DFT results

tetragonal SnMg₃O₄ (P-4m2) by optB88-vdW → cell volume per atom 14.2 Å3/atom
trigonal HfZrS₄ (P-3m1), m/n superlattice, m = 1, n = 1 by r2SCAN+rVV10 → cell volume per atom 22.5 Å3/atom
Cr3Si (Fm-3m), -0.8% uniaxial strain along [001] by r2SCAN-L (remark: doubtful) → cell volume per atom 11.7 Å3/atom; vs experimental value: unstrained Cr3Si (Pm-3n): volume 11.81 Å³/atom (diffraction)
tungstenite (WS₂) (P6₃/mmc), +2% [1-100] uniaxial strain by r2SCAN+rVV10 → cell volume per atom 18.4 Å3/atom; vs experimental value: unstrained WS2 (P63/mmc): volume 17.68 Å³/atom (diffraction)
monoclinic CsLi₂Cl₂I (P2₁/m) by MACE-MPA-0 (machine-learned potential) → cell volume per atom 33.5 Å3/atom
gamma'-MoC (P6₃/mmc), external pressure of 4 GPa by PET-OMat-S (machine-learned potential) → cell volume per atom 10.3 Å3/atom
rhombohedral ZnHfAs₂ (R-3m) by PBEsol → cell volume per atom 19.1 Å3/atom
cubic Sr₃CaS₄ (Pm-3m) by SevenNet-l3i5+D3(BJ) (machine-learned potential) → cell volume per atom 25.9 Å3/atom